Q: What does PBEsol give for Li₂YSbSe₄ [P2/m]?
A: The heat of formation is -1.18 eV atom⁻¹.

Q: What does PET-OMAD-S (machine-learned potential) give for Sn₂CSi₅ [Cmm2]?
A: The mean atomic volume is 20.2 Å3/atom.

Q: What does PBEsol+SOC give for the thorium osmium hydride ThOsH₆ [R3̄m] (at 6 GPa)?
A: The mean atomic volume is 7.9 Å3/atom.

Task: estimate the SCAN result for Re3MoSe2Te6 [P3m1] (remark: doubtful: it includes the strain energy of another functional's geometry).
Answer: heat of formation 0.04 eV atom⁻¹

Q: What does r²SCAN+D3(BJ) give for LaIBr₂ [Cmc2₁]?
A: The density is 5.098 g/cm^3, the average nearest-neighbor distance is 3.077 Å, the a-axis lattice constant is 4.294 Å, the cell parameter along the b axis is 13.46 Å, the lattice parameter c is 9.596 Å and the average bond length from I to its 2 closest atoms is 3.295 Å.

Q: What does MACE-MPA-0 (machine-learned potential) give for intermetallic Ni₃PdCd₈ [Pm3̄m]?
A: The longitudinal wave speed c_L in a polycrystal is 3.276 km s⁻¹, the polycrystalline transverse sound velocity is 1.433 km s⁻¹ and the θ_D^el is 175.6 K.

Task: estimate the MACE-MPA-0 (machine-learned potential) result for the indium lead oxide InPbO₃ [P3̄1m].
Answer: heat of formation -1.26 eV atom⁻¹

Q: What does PBEsol give for orthorhombic GdScO₃ (+1% strain applied along the [100] axis)?
A: The mean atomic volume is 12.3 Å3/atom.
Experiment gives unstrained GdScO3 (Pnma) a volume of 12.47 Å³/atom (diffraction).

Q: What does PBEsol give for the barium silver antimonide Ba₂AgSb [R3m] (remark: doubtful)?
A: The mean high-frequency relative permittivity is 12.41 and the long-wavelength index of refraction (isotropic average) is 3.523.

Task: estimate the r2SCAN result for ordered Sn₀.₄Si₀.₆ [Imm2].
Answer: density 4.177 g/cm^3, average nearest-neighbor distance 2.518 Å, a-axis lattice constant 4.141 Å, cell parameter along the b axis 4.171 Å, lattice parameter c 29.62 Å and mean distance d_avg of the 4 nearest atoms from the Sn site 2.627 Å

Task: estimate the r2SCAN result for BAl₃N₂As₂ [Cm].
Answer: density 4.009 g/cm^3, average nearest-neighbor distance 1.888 Å, a-axis lattice constant 12.48 Å, cell parameter along the b axis 3.412 Å, lattice parameter c 5.893 Å and β (conventional cell) 117.1 °

Task: estimate the HSE06 result for intermetallic Ni₂Cu₃Al₂ [C2/m].
Answer: heat of formation -0.31 eV atom⁻¹